[r2SCAN] Ga2Sc2Mg (P4/mbm): electronic density of states near the Fermi level (within about 0.2 eV) = 0.627 states/eV per atom
[HSE06] Ge3H, sheet, H → F in the outermost H layer: E_vac − E_CBM = 6.73 eV
[PBEsol] Al3CuAg (P3m1), (11-20) surface plane, 6.3 Å thick film: E_vac − E_F = 4.55 eV
[LDA] Bi2MnTe4, sheet: maximum local spin moment = 4.299 Bohr magnetons
[PBEsol] NiRuSi2 (Pmn21), (100) surface plane, 7.5 Å thick film: E_vac − E_F = 4.71 eV
[PBEsol] NiCoGeSi (Pmc21), (010) surface plane, 5.9 Å thick film (remark: doubtful: it includes the strain energy of another functional's geometry): surface energy σ = 2.21 J/m²
[rigid-ion Morse (force field)] SnZrO4 (I41/a): mean atomic volume = 11.3 Å³ per atom
[r2SCAN] dhcp Al (P63/mmc), (0001) surface, 4.7 Å film (remark: doubtful: it includes the strain energy of another functional's geometry): surface energy σ = 0.83 J/m² [lab value: Al (fcc, Fm-3m): mean surface energy = 1.085 J/m² (polycrystal)]
[r2SCAN] W3Ge2Si4 (Fmm2), V(W)[0] defect (next to 2 Ge and 8 Si), relative to the pure elements, supercell of 27 atoms (remark: doubtful: it includes the strain energy of another functional's geometry): E_f = 3.08 eV
[HSE06@PBE] Si2CO6 (C2): calculated widest band gap in the vicinity of the Fermi level = 8.512 eV, calculated energy gap between occupied and unoccupied states = 8.512 eV
[LDA] L21 AlNi2Nb, (110) surface plane, 6.3 Å thick film: electronic density of states near the Fermi level (within about 0.2 eV) = 0.961 states/eV per atom
[PET-MAD-S 1.6 (machine-learned potential)] AlIn2P2Sb (P-3m1), V(Al)[0] defect, relative to the pure elements, supercell of 24 atoms: E_f = 2.14 eV
[PBE] SnHgMg6 (P4/mmm): electronic density of states near the Fermi level (within about 0.4 eV) = 0.391 states/eV per atom
[HSE06] ordered Ge0.875Si0.125 (P3m1), V(Ge)[0] defect (site 2 of 7), 32-atom simulation cell (remark: doubtful: the moment doesn't fit the electron count, so bands are partly filled on this k-mesh): calculated energy gap between occupied and unoccupied states = 0.000 eV, net spin magnetization integrated over the cell = 1 Bohr magnetons, maximum local spin moment = 0.159 Bohr magnetons
[PET-OMat-S (machine-learned potential)] Si2N2O (Cmc21): mean atomic volume = 12.2 Å³ per atom [lab value: volume = 11.81 Å³/atom (diffraction)]
[PBE+D3] PbCsBr3 (I4/mcm), (100) surface plane, 16.2 Å thick film (remark: doubtful: it includes the strain energy of another functional's geometry): surface energy σ = 0.24 J/m²